Zr3CN2 (Immm, #71), uniaxial strain ∥ [001]: -1% | DFT (PBEsol) | length of lattice vector a 3.255 Å | b-axis lattice constant 4.586 Å | c-axis length 9.638 Å | mass density 7.240 g/cm3 | mean distance to the closest neighbouring atom 2.279 Å | d_min(N–first shell) 2.278 Å
InAl3O6 (Cm, #8), under biaxial strain of -1% in the (001) plane | DFT (PBE) | length of lattice vector a 12.28 Å | b-axis lattice constant 3.039 Å | c-axis length 5.896 Å | mass density 4.516 g/cm3 | mean distance to the closest neighbouring atom 1.830 Å | d_min(O–first shell) 1.759 Å
GaB2P3 (Cmc21, #36) | DFT (PBE) | length of lattice vector a 3.384 Å | b-axis lattice constant 18.07 Å | c-axis length 5.656 Å | mass density 3.539 g/cm3 | mean distance to the closest neighbouring atom 2.034 Å | d_min(B–first shell) 1.976 Å
WMoO6, two-dimensional crystal | DFT (PBEsol) | length of lattice vector a 3.715 Å | b-axis lattice constant 3.806 Å | mean distance to the closest neighbouring atom 1.781 Å | z_max − z_min of the atomic positions 6.321 Å
TaNbP2 (Imm2, #44), under biaxial strain of +0.5% in the (001) plane | r2SCAN meta-GGA | length of lattice vector a 3.343 Å | b-axis lattice constant 3.347 Å | c-axis length 34.19 Å | mass density 8.745 g/cm3 | mean distance to the closest neighbouring atom 2.535 Å | d_min(Nb–first shell) 2.538 Å
Zn2SSe (R3m, #160) | DFT (PBEsol) | length of lattice vector a 3.887 Å | c-axis length 19.07 Å | mass density 4.828 g/cm3 | mean distance to the closest neighbouring atom 2.350 Å | d_min(S–first shell) 2.317 Å | maximum distance from S to its first-shell neighbors 2.355 Å
Ti2S3Se (P3m1, #156) | rev-vdW-DF2 | length of lattice vector a 3.417 Å | c-axis length 11.84 Å | mass density 3.756 g/cm3 | mean distance to the closest neighbouring atom 2.441 Å
Ti8C5 (R-3m, #166), under biaxial strain of -1.5% in the (0001) plane | r2SCAN meta-GGA | length of lattice vector a 6.035 Å | c-axis length 14.98 Å | mass density 4.671 g/cm3 | mean distance to the closest neighbouring atom 2.101 Å | d_min(C–first shell) 2.093 Å | maximum distance from C to its first-shell neighbors 2.147 Å [measured: unstrained Ti8C5 (trigonal ordered, R-3m): a = 6.115, c = 14.9 Å]
Sn2Ge5Si (P3m1) | DFT (PBEsol) | length of lattice vector a 4.142 Å | c-axis length 13.61 Å | mass density 5.162 g/cm3 | mean distance to the closest neighbouring atom 2.518 Å | d_min(Si–first shell) 2.497 Å | maximum distance from Si to its first-shell neighbors 2.590 Å
Ru3Co2Ga5 (R-3m) | DFT (PBE) | length of lattice vector a 4.199 Å | c-axis length 25.87 Å | mass density 9.704 g/cm3 | mean distance to the closest neighbouring atom 2.513 Å | d_min(Co–first shell) 2.473 Å | maximum distance from Co to its first-shell neighbors 2.952 Å
YSeH (P-6m2, #187), under biaxial strain of +0.5% in the (0001) plane | DFT (PBE) | length of lattice vector a 3.863 Å | c-axis length 3.909 Å | mass density 5.551 g/cm3 | mean distance to the closest neighbouring atom 2.475 Å | d_min(Y–first shell) 2.230 Å | maximum distance from Y to its first-shell neighbors 2.230 Å [measured: unstrained YSeH (P-6m2): a = 3.833 Å]
FeCo2Ni3 (P4mm, #99) | DFT (PBEsol) | length of lattice vector a 2.446 Å | c-axis length 10.55 Å | mass density 9.202 g/cm3 | mean distance to the closest neighbouring atom 2.442 Å